* YAu$_2$ (I4/mmm, no. 139), zinc at the gold position, substituted fraction x = 1/18: DFT-r2SCAN lattice constant a 3.720 Å, lattice constant c 9.022 Å, mean distance from the doped site to its 10 nearest neighbours 2.996 Å, change in volume per atom -0.211 %
* EuCuGa$_3$ (I4mm, no. 107), lead at the gallium position (5-fold site), substituted fraction x = 1/15: DFT-PBEsol (remark: not the ground state) lattice constant a 4.228 Å, lattice constant c 10.50 Å, mean distance from the doped site to its 5 nearest neighbours 2.775 Å, change in volume per atom 3.141 %
* MnGa (R-3m): DFT-r2SCAN lattice constant a 12.68 Å, lattice constant c 7.971 Å [expt.: a = 12.605, c = 8.042 Å (single crystal, single-crystal X-ray diffraction)]
* Ti$_6$ZnBi (Pm-3, no. 200), indium at the bismuth position, substituted fraction x = 1/4: DFT-r2SCAN lattice constant a 5.165 Å, mean distance from the doped site to its 12 nearest neighbours 2.883 Å, change in volume per atom -0.520 %
* BaAg$_2$GeSSe$_3$ (P1, no. 1): DFT-r2SCAN lattice constant a 6.471 Å, lattice constant b 6.533 Å, lattice constant c 6.533 Å
* Mg$_2$NbRh$_4$In (P4/mmm, no. 123), germanium at the indium position, substituted fraction x = 1/4: DFT-r2SCAN lattice constant a 4.373 Å, lattice constant c 6.353 Å, mean distance from the doped site to its 14 nearest neighbours 2.854 Å, change in volume per atom -1.351 %
* Hf$_2$N$_2$O (P2$_1$/m, no. 11): DFT-r2SCAN lattice constant a 4.255 Å, lattice constant b 3.427 Å, lattice constant c 8.663 Å
* Ti$_2$HfIr$_2$CoAl$_2$ (P-4m2, no. 115): DFT-r2SCAN lattice constant a 4.103 Å, lattice constant c 7.039 Å, density 10.81 g/cm³, mean distance to the nearest neighbour 2.643 Å, mean distance from Al to its 13 nearest neighbours 2.800 Å
* Zr5CSb3 (P63/mcm), Ti substituting for Zr (17-fold site), 1 in 20: DFT-r2SCAN lattice constant a 8.399 Å, lattice constant c 5.862 Å, mean distance from the doped site to its 2 nearest neighbours 2.096 Å, change in volume per atom -0.328 %
* MgY$_5$Sc$_4$ (P4/mmm, no. 123): DFT-PBEsol lattice constant a 3.444 Å, lattice constant c 22.85 Å, density 3.975 g/cm³, mean distance to the nearest neighbour 3.336 Å, shortest distance between two atoms 3.329 Å
* ZrCo3Si2 (P6/mmm), Ga substituting for Si, 1 in 12: DFT-r2SCAN lattice constant a 4.975 Å, lattice constant c 3.543 Å, mean distance from the doped site to its 6 nearest neighbours 2.339 Å, change in volume per atom 0.682 %
* Ba2CaB2S6 (C2/m), Se substituting for S (site 1 of 2), 1 in 18: DFT-r2SCAN lattice constant a 11.60 Å, lattice constant b 6.588 Å, lattice constant c 8.019 Å, mean distance from the doped site to its nearest neighbour 1.954 Å, change in volume per atom 0.754 %